## trigonal Pt3Co4Mn3 in P3m1
vdW-DF2 results
remark: doubtful: the run may have ended in a false, metastable or unconverged electronic or spin state
mean atomic volume: 13.8 Å³/atom

## triclinic ZnCaBaSe3 in P1, P1 atomic arrangement with 61% mixed pairs
DFT-PBEsol results
energy per atom referenced to the Cmcm atomic arrangement: 40.56 meV atom⁻¹

## tetragonal Zn7MgTe8 in I-42m
PBE0-1/3 results
calculated E_g (direct): 3.385 eV

## orthorhombic lead(II) telluride in Cmcm
DFT (r2SCAN) results
Hill shear modulus: 21.60 GPa
VRH-averaged elastic modulus E: 55.19 GPa
energy per atom referenced to the NiAs-type structure: 1.10 meV atom⁻¹
Voigt-Reuss-Hill Poisson ratio ν_VRH: 0.278
v_L (polycrystal): 2.992 km s⁻¹
transverse elastic wave velocity in the polycrystal: 1.660 km s⁻¹
expt.: PbTe (Fm-3m): shear modulus = 21.1 GPa (300 K, from measured sound speeds, ultrasonic pulse-echo), Young's modulus = 58 GPa, longitudinal speed of sound = 2910 m/s (300 K, ultrasonic pulse-echo); PbTe (NaCl type, Fm-3m): transverse speed of sound = 1600 m/s; PbTe (rock salt, Fm-3m): Poisson's ratio = 0.28 (ultrasonic sound velocity)

## monoclinic C7H8N4S in P2_1
r²SCAN+D3(BJ) results
mean atomic volume: 9.9 Å³/atom
expt.: volume = 10.49 Å³/atom (296 K, diffraction)

## hexagonal TiMgTe2 in P6_3/mmc, same cell size and shape as MgZrTe2
DFT (r2SCAN) results
average nearest-neighbor distance ⟨d_NN⟩: 2.926 angstrom
Ti-site bond length averaged over the 6 nearest neighbours: 2.911 angstrom

## tetragonal SnAg3Pt12 in P4/mmm
MACE-MPA-0 (machine-learned potential) results
ΔH_f: -0.06 eV/atom

## cubic xenon in Im-3m, applied [001]–[110] shear of +3.6%
DSH results
calculated band gap: 10.25 eV
expt.: unstrained Xe (fcc, Fm-3m): band gap = 9.3 eV

## orthorhombic lead(II,IV) oxide in Pbam, biaxial ε_∥ = -1%, (001) plane
HSE12s results
effective mass of electrons: 0.47 m₀

## trigonal Pt2TiS2Se4 in P3m1, at a pressure of 1.5 GPa
r²SCAN+D3(BJ) results
relative change in volume ΔV/V_0: -3.966 %

## monoclinic SnHgLi2SSe3 in Cm
optB88-vdW results
directionally averaged hole effective mass (harmonic mean): 0.379 m₀

## Cu5PO4Te in P4/nmm
AM05 results
mean atomic volume: 12.9 Å³/atom

## CBr3F3Ge in C2/m
HSE06+D3 results
calculated band gap: 4.91 eV

## TiCo2Ni in I-4m2
GAM results
remark: doubtful
total magnetic moment per atom: 0.62 μB/atom

## rhombohedral Hg3MgS4 in R3m, (0001) in-plane biaxial strain of +2.4%, no out-of-plane cell relaxation
M06-SX results
calculated E_g (direct): 0.997 eV

## orthorhombic PtRhCr2 in Cmmm, same cell size and shape as V2RhPt
rev-vdW-DF2 results
total magnetic moment per atom: 0.27 μB/atom

## VMoN2 in P-6m2
PET-OMat-S (machine-learned potential) results
bulk elastic modulus: 347 GPa

## orthorhombic Sn7Co2La3 in Cmmm
DFT (r2SCAN) results
calculated band gap: 0.00 eV

## rhombohedral VCr3MgSe8 in R3m
DFT (r2SCAN) results
largest on-site spin moment: 3.074 μB

## tetragonal FeMoSrP2 in I-4m2, 120° magnetic spiral
hybrid DFT (HSE06) results
remark: doubtful
energy relative to the FM-initialized state: 23.98 meV per Fe atom

## monoclinic C2N4O4S3 in C2/c
HSE06+D3 results
mean atomic volume: 15.7 Å³/atom
expt.: volume = 15.61 Å³/atom (293 K, diffraction)

## orthorhombic AlGaBP3 in Imm2
DFT (r2SCAN) results
mean atomic volume: 17.3 Å³/atom

## tetragonal MnSmGe in P4/nmm
DFT (r2SCAN) results
total magnetic moment per atom: 3.18 μB/atom

## tetragonal Al4NiCo2Ru in P4/mmm
DFT-PBEsol results
single-crystal elastic constant C33: 291.4 GPa
single-crystal elastic constant C44: 137.1 GPa
largest on-site spin moment: 0.000 μB
Voigt-Reuss-Hill Poisson ratio ν_VRH: 0.259
v_L (polycrystal): 7.109 km s⁻¹
transverse elastic wave velocity in the polycrystal: 4.054 km s⁻¹